Computed values

Experiment gives FeAsO4 (P21/c) a formation enthalpy of -899 kJ/mol (298.15 K, calorimetry).
Q: What does r2SCAN+U give for FeAsO4 in Pbcn?
A: The formation energy is -1.54 eV/atom.